Formula  Symmetry  Case  Theory  Remark  Formation enthalpy [eV atom⁻¹]  experiment
CdMg<sub>8</sub>O<sub>10</sub>Zn  C2/m  -  SCAN  doubtful: it includes the strain energy of another functional's geometry  -2.70  -
beta-N<sub>4</sub>Sn<sub>3</sub>  -  -  PET-OMat-S+D3(BJ) (machine-learned potential)  -  0.16  -
SSe<sub>3</sub>Sn<sub>2</sub>  P2<sub>1</sub>/m  -  PBEsol+D3(BJ)  doubtful: it includes the strain energy of another functional's geometry  -0.41  -
Ge<sub>2</sub>Ta  P6<sub>2</sub>22  -  PBE+rVV10L  doubtful: it includes the strain energy of another functional's geometry  -0.27  -
Ag<sub>2</sub>PS<sub>6</sub>Sb  Cm  -  PBE+D3(BJ)  -  -0.15  -
PTe<sub>3</sub>Zn  C2/m  2D sheet, 1 layer  PBE+D3(BJ)  -  0.08  -
O<sub>8</sub>V<sub>3</sub>W  Pmmm  -  DFT-PBE  -  -2.26  -
HfS<sub>2</sub>Se<sub>2</sub>Ti  Cm  2D sheet, 1 layer  r2SCAN+rVV10  -  -1.49  -
NbS<sub>4</sub>V  Cmmm  -  DFT-PBE  doubtful: it includes the strain energy of another functional's geometry  -0.85  -
GaInSe<sub>2</sub>  P6<sub>3</sub>mc  2D sheet, 1 layer  PET-MAD-S 1.6+D3(BJ) (machine-learned potential)  -  -0.59  -
Cs2Pb2IBr5  I4/mmm  -  PBE+D3(BJ)  doubtful: it includes the strain energy of another functional's geometry  -1.46  -
Al<sub>4</sub>La<sub>3</sub>O<sub>12</sub>Y  Im-3m  -  DFT (LDA)  doubtful: it includes the strain energy of another functional's geometry  -3.73  -
Hf<sub>3</sub>O<sub>8</sub>Sn  Immm  -  DFT-r2SCAN  -  -3.27  -
LaSr  P-6m2  -  SCAN  doubtful: it includes the strain energy of another functional's geometry  0.18  -
CaN<sub>2</sub>  I4/mmm  -  DFT-PBE  doubtful: it includes the strain energy of another functional's geometry  -0.46  -
AsB<sub>2</sub>Sb  R3m  -  WC  -  0.23  -
1T-FeCl2  P-3m1  sheet, 1 layer  PET-OMat-S (machine-learned potential)  doubtful: it includes the strain energy of another functional's geometry  -0.90  -
F<sub>2</sub>Pb  P4<sub>1</sub>2<sub>1</sub>2  -  optB86b-vdW  doubtful: it includes the strain energy of another functional's geometry  -2.43  F2Pb (phase not stated): formation enthalpy = -158.5 kcal/mol (single crystal, 298 K)
PdSi<sub>2</sub>Ti  P2<sub>1</sub>/m  -  PW91  doubtful: it includes the strain energy of another functional's geometry  -0.46  -
HfO<sub>4</sub>Ti  P2/c  -  MACE-MPA-0+D3(BJ) (machine-learned potential)  -  -3.48  HfO4Ti (orthorhombic alpha-PbO2 type, disordered, Pbcn): formation enthalpy = -2034 kJ/mol (powder, 298 K, oxide-melt solution calorimetry with tabulated oxide enthalpies)
Zn4Te3Se  P-43m  -  MACE-MPA-0 (machine-learned potential)  -  -0.54  -
PdS<sub>2</sub>Se<sub>3</sub>Ta<sub>2</sub>Te  -  2D sheet  DFT-r2SCAN  doubtful: it includes the strain energy of another functional's geometry  -0.77  -
CsGaSe<sub>3</sub>  P2<sub>1</sub>/c  -  DFT-PBEsol  -  -0.77  -
NbO<sub>5</sub>Ta  Pmn2<sub>1</sub>  -  DFT-PBE  doubtful: it includes the strain energy of another functional's geometry  -2.75  -